rev-vdW-DF2 predicts that AuBNI (P3m1) has a calculated density of 7.718 g/cm^3, a mean distance to the closest neighbouring atom of 1.876 Å, a lattice parameter a of 3.711 Å, a lattice constant c of 6.292 Å and an average I-site bond length (3 nearest neighbors) of 2.557 Å.

GGA-PBE gives ZrSrO$_3$ (P4mm) a calculated density of 5.186 g/cm^3, a mean distance to the closest neighbouring atom of 2.183 Å, a lattice parameter a of 4.152 Å, a lattice constant c of 4.213 Å and a shortest Zr nearest-neighbor distance of 2.019 Å. In the lab, ZrSrO3 (Pnma) shows a density of 5.48 g/cm³.

GGA-PBEsol gives PbTi2HfS6 (P4/mmm) a calculated density of 5.780 g/cm^3, a mean distance to the closest neighbouring atom of 2.511 Å, a lattice parameter a of 4.403 Å, a lattice constant c of 9.983 Å and an average Hf-site bond length (12 nearest neighbors) of 2.912 Å.

LDA gives Ba2SnSi2O8 (P4bm) a calculated density of 5.066 g/cm^3, a mean distance to the closest neighbouring atom of 1.821 Å, a lattice parameter a of 8.509 Å, a lattice constant c of 5.229 Å and a d$_{avg}$ (Sn site to first-shell neighbours) of 1.918 Å.

GGA-PBEsol predicts that WO$_2$ (Pa-3) has a calculated density of 11.73 g/cm^3, a mean distance to the closest neighbouring atom of 2.030 Å, a lattice parameter a of 4.963 Å and an average W-site bond length (6 nearest neighbors) of 2.030 Å. Experiment gives WO2 (δ, P21/c) a density of 10.82 g/cm³ (theoretical (X-ray) density).

GGA-PBEsol predicts that CuNi (Pm-3m) has a calculated density of 9.354 g/cm^3, a mean distance to the closest neighbouring atom of 2.416 Å, a lattice parameter a of 2.789 Å and a shortest Ni nearest-neighbor distance of 2.416 Å.

PBE+D3(BJ) predicts that ordered WS$_{1.5}$Te$_{0.5}$ (P3m1) has a calculated density of 8.658 g/cm^3, a mean distance to the closest neighbouring atom of 2.466 Å, a lattice parameter a of 3.234 Å, a lattice constant c of 12.53 Å and an average W-site bond length (6 nearest neighbors) of 2.491 Å.

GGA-PBEsol predicts that Ge3Si3N8 (R3) has a calculated density of 4.712 g/cm^3, a mean distance to the closest neighbouring atom of 1.765 Å, a lattice parameter a of 9.374 Å, a lattice constant c of 5.755 Å and an average Ge-site bond length (4 nearest neighbors) of 1.834 Å.

GGA-PBE predicts that SnTiPbBaO$_6$ (F-43m) (ε_[001] = +1.2%, uniaxial) has a calculated density of 7.413 g/cm^3, a mean distance to the closest neighbouring atom of 2.174 Å, a shortest O–neighbor distance in the first coordination shell of 1.978 Å, a first-shell O bond distance (max.) of 2.110 Å and an avg. transverse strain ε$_T$ of -0.334 %.

PBE+D3(BJ) gives ordered AlSe$_{0.5}$S$_{0.5}$ (R3m) a calculated density of 2.986 g/cm^3, a mean distance to the closest neighbouring atom of 2.385 Å, a lattice parameter a of 3.640 Å and an average Al-site bond length (4 nearest neighbors) of 2.431 Å.

GGA-PBEsol gives Nb$_2$HfN$_3$ (P-3m1) a calculated density of 10.45 g/cm^3, a mean distance to the closest neighbouring atom of 2.203 Å, a lattice parameter a of 3.121 Å, a lattice constant c of 7.654 Å and an average Nb-site bond length (6 nearest neighbors) of 2.206 Å.

GGA-PBE predicts that In2NP (R3m) has a calculated density of 5.428 g/cm^3, a mean distance to the closest neighbouring atom of 2.296 Å, a lattice parameter a of 3.878 Å, a lattice constant c of 19.35 Å and a d$_{avg}$ (In site to first-shell neighbours) of 2.287 Å.

GGA-PBE gives ordered Sn$_{0.5}$Ge$_{0.5}$O$_2$ (I4$_1$/a) a calculated density of 6.548 g/cm^3, a mean distance to the closest neighbouring atom of 1.860 Å, a lattice parameter a of 4.864 Å, a lattice constant c of 10.95 Å and an average Sn-site bond length (8 nearest neighbors) of 2.228 Å.

r²SCAN gives B$_6$NP$_2$As$_3$ (P3m1) a calculated density of 4.294 g/cm^3, a mean distance to the closest neighbouring atom of 1.912 Å, a lattice parameter a of 3.208 Å, a lattice constant c of 15.86 Å and a d$_{avg}$ (B site to first-shell neighbours) of 1.965 Å.

rev-vdW-DF2 predicts that ordered PbS$_{0.5}$Se$_{0.5}$ (P4/nmm) has a calculated density of 7.808 g/cm^3, a mean distance to the closest neighbouring atom of 2.989 Å, a lattice parameter a of 4.287 Å, a lattice constant c of 12.16 Å and an average Pb-site bond length (3 nearest neighbors) of 3.014 Å.

PBE+D3(BJ) gives tetradymite-type Sb$_2$SeTe$_2$ a calculated density of 6.464 g/cm^3, a mean distance to the closest neighbouring atom of 2.987 Å, a lattice parameter a of 4.188 Å, a lattice constant c of 29.32 Å and an average Sb-site bond length (6 nearest neighbors) of 2.990 Å. Measurements on it find a = 4.178, c = 29.896 Å (rhombohedral tetradymite, 300 K, hexagonal setting, powder XRD).

PBE+D3(BJ) gives 1T-TiTe$_2$ a calculated density of 6.677 g/cm^3, a mean distance to the closest neighbouring atom of 2.748 Å, a lattice parameter a of 3.696 Å, a lattice constant c of 6.370 Å and an average Te-site bond length (3 nearest neighbors) of 2.748 Å. Experiment gives it a density of 6.34 g/cm³ (hexagonal) and a = 3.77, c = 6.51 Å (CdI2 type (C6)).

GGA-PBE gives NbV$_3$Li$_2$O$_8$ (R-3m) a calculated density of 4.311 g/cm^3, a mean distance to the closest neighbouring atom of 1.974 Å, a lattice parameter a of 5.905 Å, a lattice constant c of 14.83 Å and an average V-site bond length (6 nearest neighbors) of 2.026 Å.

GGA-PBEsol gives Sn2TiBiO6 (Fm-3m) a calculated density of 7.104 g/cm^3, a mean distance to the closest neighbouring atom of 2.153 Å, a lattice parameter a of 8.202 Å and an average Sn-site bond length (12 nearest neighbors) of 2.902 Å.

r²SCAN gives ordered Zr$_{0.5}$Ti$_{0.5}$N (P4/mmm) a calculated density of 6.333 g/cm^3, a mean distance to the closest neighbouring atom of 2.214 Å, a lattice parameter a of 3.145 Å, a lattice constant c of 4.429 Å and a shortest Ti nearest-neighbor distance of 2.214 Å.

GGA-PBE gives wurtzite GaAs (P6$_3$mc) a calculated density of 5.008 g/cm^3, a mean distance to the closest neighbouring atom of 2.494 Å, a lattice parameter a of 4.066 Å, a lattice constant c of 6.698 Å and an average Ga-site bond length (4 nearest neighbors) of 2.497 Å. When it is measured, a = 3.989, c = 6.564 Å (powder). When GaAs (cubic, F-43m) is measured, the density is 5307 kg/m³ (single crystal).

GGA-PBEsol predicts that CoAg2Al3 (P3m1) (spins alternating (0001) planes) has a calculated density of 6.560 g/cm^3 and a mean distance to the closest neighbouring atom of 2.629 Å.

GGA-PBEsol predicts that MnCo$_3$ (Pm-3m) (+1% (001) biaxial strain) (remark: doubtful) has a calculated density of 9.480 g/cm^3, a mean distance to the closest neighbouring atom of 2.423 Å, a shortest Mn–neighbor distance in the first coordination shell of 2.423 Å, a first-shell Mn bond distance (max.) of 2.446 Å and a (001) out-of-plane strain of -0.931 %.

rVV10 predicts that rock-salt NiO (remark: not the ground state) has a calculated density of 6.487 g/cm^3, a mean distance to the closest neighbouring atom of 2.122 Å, a lattice parameter a of 4.245 Å and an average Ni-site bond length (4 nearest neighbors) of 2.122 Å. Measurements on it find a density of 6.7 g/cm³ (bunsenite) and a = 4.18 Å.

GGA-PBEsol predicts that FeTeO$_4$ (Cmmm) (remark: not the ground state) has a calculated density of 5.979 g/cm^3, a mean distance to the closest neighbouring atom of 1.996 Å, a lattice parameter a of 6.496 Å, a unit-cell edge length b of 6.683 Å, a lattice constant c of 3.166 Å and an average Te-site bond length (2 nearest neighbors) of 1.971 Å.

GGA-PBE gives ReNiP (P-62m) a calculated density of 12.63 g/cm^3, a mean distance to the closest neighbouring atom of 2.282 Å, a lattice parameter a of 5.796 Å, a lattice constant c of 3.740 Å and an average Re-site bond length (11 nearest neighbors) of 2.657 Å.

GGA-PBE predicts that spinel In$_2$CdO$_4$ (Fd-3m) (+0.8% (001) biaxial strain) has a calculated density of 6.601 g/cm^3, a mean distance to the closest neighbouring atom of 2.215 Å, a shortest In–neighbor distance in the first coordination shell of 2.211 Å, a first-shell In bond distance (max.) of 2.225 Å and a (001) out-of-plane strain of -1.045 %. Experimentally, unstrained In2CdO4 (spinel, Fd-3m) has a density of 6.92 g/cm³ (powder).

GGA-PBE predicts that Mn$_4$H$_5$ (P-42m) has a calculated density of 5.457 g/cm^3, a mean distance to the closest neighbouring atom of 1.773 Å, a lattice parameter a of 4.008 Å, a lattice constant c of 4.258 Å and an average Mn-site bond length (5 nearest neighbors) of 1.780 Å.

GGA-PBE gives MnTiZn2O6 (P4/mmm, #123) a calculated density of 5.056 g/cm^3, a mean distance to the closest neighbouring atom of 2.004 Å, a lattice parameter a of 3.785 Å, a lattice constant c of 7.553 Å and an average Zn-site bond length (12 nearest neighbors) of 2.677 Å.

GGA-PBEsol gives NbSiC$_2$ (P3m1) (P3m1 ordered phase, 12% dissimilar pairs) a calculated density of 4.986 g/cm^3, a mean distance to the closest neighbouring atom of 1.963 Å, a lattice parameter a of 3.204 Å and a lattice constant c of 21.73 Å.

GGA-PBEsol predicts that VLaO$_3$ (Imma) has a calculated density of 6.701 g/cm^3, a mean distance to the closest neighbouring atom of 2.059 Å, a lattice parameter a of 5.466 Å, a unit-cell edge length b of 7.773 Å, a lattice constant c of 5.549 Å and an average La-site bond length (5 nearest neighbors) of 2.474 Å.

PBE+D3(BJ) gives Cd2AsCl (R3m) a calculated density of 4.766 g/cm^3, a mean distance to the closest neighbouring atom of 2.615 Å, a lattice parameter a of 4.454 Å, a lattice constant c of 20.40 Å and an average Cl-site bond length (4 nearest neighbors) of 2.842 Å.